First-principles data

Within MACE-MPA-0 (machine-learned potential), MgIn in P4/mmm is found to have an average volume per atom of 23.5 Å^3/atom. In experiments on it, the volume is 23.03 Å³/atom (diffraction).
Within GGA-PBE, IrPdGe(100) in P4/nmm, no. 129 (3.9 Å thick layer) is found to have an average nearest-neighbour interatomic distance of 2.519 Å, a film thickness t from the outermost nuclear positions of 2.105 Å and a minimum nearest-neighbour distance of 2.511 Å.
PtTe(10$\bar{1}$1) in R$\bar{3}$m, no. 166 (10.1 Å thick layer) was studied in GGA-PBEsol, where its work function φ equals 4.82 eV.
HfNb$_2$TiC$_4$(010) in C2/m, no. 12 (6.3 Å thick layer) was studied in DFT-LDA, where its D(E) averaged from about 0.2 eV below to about 0.2 eV above E$_F$ equals 0.495 states/eV per atom.
A neutral Rh-on-Cu antisite in RhCuAl2 in P4/mmm (32-atom cell, from the pure elements) was studied in GGA-PBE, where its formation energy E$_f$ equals -1.72 eV.
An atomically thin sheet of GeSb$_2$Te$_4$ in R3m, no. 160 (2 monolayers) was studied in r²SCAN (remark: doubtful), where its electron affinity equals 4.14 eV.
GeHfN$_2$O in Cm, no. 8 was studied in GGA-PBE, where its average distance from Hf to its 4 nearest neighbors equals 2.074 Å.
An atomically thin sheet of BiI3-type VBr$_3$ (2 monolayers) was studied in DFT-LDA, where its highest spin magnetic moment among all atomic sites equals 1.802 μ_B.
Within r²SCAN, an atomically thin sheet of Pb$_3$SnO$_4$ in Pm, no. 6 (layer count 1) is found to have a calculated band gap of 2.65 eV.
Within PET-OMat-S (machine-learned potential), SnPN$_3$ in Amm2, no. 38 is found to have an average volume per atom of 14.1 Å^3/atom.
ordered In$_{0.5}$Sc$_{0.5}$N(010) in Cm, no. 8 (8.9 Å thick layer) was studied in rev-vdW-DF2, where its IP equals 4.72 eV.
A sheet of In3GaS4 was studied in PET-MAD-S 1.6 (machine-learned potential), where its frequency of the highest optical mode at Γ in the computed cell equals 333.2 cm^-1 and its enthalpy of mixing from the two-dimensional end members GaS and InS of the same structure type equals 16.81 meV/atom.